Calculated properties

crystal  symmetry  case  theory  remark  result  measured
RbB2C6  Amm2  on the lattice of CsB2C6  PW91  -  density of states within about 0.2 eV of the Fermi energy 0.229 states/eV per atom  -
rock-salt thulium nitride  -  -  DFT-LDA  not the ground state  net spin moment 0.99 μB/atom  -
MnOTe  Imm2  -  DFT (PBEsol)  -  longest center-to-vertex distance in the Te coordination polyhedron 2.677 Å  -
B2 platinum manganese  -  -  r²SCAN+rVV10  not the ground state  net spin moment 2.34 μB/atom  -
YScGaN3  P3m1  -  DFT-LDA  -  mean electronic dielectric constant ε_∞ 9.914  -
ZrGe5N8  R-3m  -  SevenNet-l3i5 (machine-learned potential)  without LO-TO splitting  ω_max(Γ) 776 cm^-1  -
rock-salt LaAs  Fm-3m  -  PBE+D4  -  calculated bandgap 0.00 eV  -
rhombohedral graphite (carbon)  R-3m  +2% biaxial strain in the (0001) plane, other dimensions held  r²SCAN+rVV10  -  lowest optical phonon frequency at Γ (imaginary shown as negative) 874.9 cm^-1  -
PbBaZr2O6  P4/mmm  +2% uniaxial strain along [100]  HSE06 hybrid DFT  -  calculated bandgap 4.53 eV  -
B2 TiPd  Pm-3m  -  EAM (force field)  -  cell volume per atom 16.8 Å³/atom  volume = 16.08 Å³/atom (diffraction)
Ge5SiN8  I-4  -1.2% biaxial strain in the (001) plane  DFT (PBEsol)  -  cell volume per atom 10.9 Å³/atom  -
digallium pentatelluride (Ga2Te5)  I4/m  -  DFT (PBEsol)  doubtful  ε(0) 25.5  -
Mg3ZnO4  P3m1  -  mBJ  -  calculated bandgap 3.96 eV  -
ZrGeTe4  Cmc21  -  PBE+D3(BJ)  -  cell volume per atom 28.1 Å³/atom  volume = 29.04 Å³/atom (150 K, diffraction)
ZrGeSiO6  P2  -  r2SCAN meta-GGA  -  average electron effective mass 0.69 mₑ  -
La2Zr2O7  Fd-3m  -  DFT (PBE)  doubtful  reciprocal of the direction-averaged inverse hole effective mass 0.818 mₑ  -
W3MoS5Se3  Cm  -  PBE+D3(BJ)  -  calculated bandgap 0.75 eV  -
Cs2ZrBr3I3  R3m  +2% biaxial strain in the (0001) plane  MACE-MPA-0 (machine-learned potential)  -  cell volume per atom 45.9 Å³/atom  -
TaNb4As5  C2/m  -  DFT (PBEsol)  -  cell volume per atom 17.9 Å³/atom  -
Al6P2NAs3  P31m  -  DFT (PBE)  -  bulk modulus K 84 GPa  -
SrAl2ZrO6  R32  at 4 GPa  DFT (PBE)  -  calculated E_g^dir 3.623 eV  -
BaHfSi3O9  P-6c2  +1.6% biaxial strain in the (0001) plane  HSE06@PBE  -  calculated bandgap 6.28 eV  -
rock-salt strontium sulfide  Fm-3m  -  PBE+D3  -  calculated bandgap 2.48 eV  band gap = 4.3 eV (face-centred cubic)
KNbSe2  P63/mmc  -3% biaxial strain in the (0001) plane  DFT (PBE)  -  lowest optical phonon frequency at Γ (imaginary shown as negative) 37.73 cm^-1  -
RuCo2Ni2Si10  R3m  at 1.5 GPa  PET-OMAD-S (machine-learned potential)  -  cell volume per atom 13.0 Å³/atom  -
brookite TiO2  Pbca  -0.5% uniaxial strain along [010]  PBE+U  -  calculated E_g^dir 2.665 eV  unstrained TiO2 (brookite, Pbca): band gap = 3.2 eV
Au5CoSn2  Pmm2  at 2.5 GPa  DFT (PBEsol)  -  net spin moment 0.18 μB/atom  -
silicon (Si)  -  -  WC  -  G_VRH 61.54 GPa; VRH-averaged elastic modulus E 151.6 GPa; c11 156.8 GPa; c12 62.66 GPa; c44 73.64 GPa  shear modulus = 67 GPa (diamond, 298 K, in the (111) plane), Young's modulus = 160 GPa (roughly), C11 = 165.7 GPa (cubic, single crystal), C12 = 64.4 GPa (single crystal), C44 = 79.6 GPa (cubic, single crystal, 298 K)
NbMoN  P3m1  -  SevenNet-l3i5 (machine-learned potential)  without LO-TO splitting  ω_max(Γ) 436 cm^-1  -
PtAgCuAl  Pmmm  at 9 GPa  DFT (PBEsol)  -  a 3.518 Å; b lattice parameter 3.825 Å; unit-cell edge length c 4.020 Å; mass per unit volume 12.08 g/cm³; nearest-neighbor distance averaged over all atoms 2.599 Å; distance from copper to the closest atom in its first coordination shell 2.599 Å  -
Sr2HfZrO6  Fm-3m  -  DFT (PBE)  -  calculated bandgap 3.49 eV  -
SrMnNiF7  C2  -  PBE+U  -  maximum atom-resolved spin moment 3.820 μ_B  -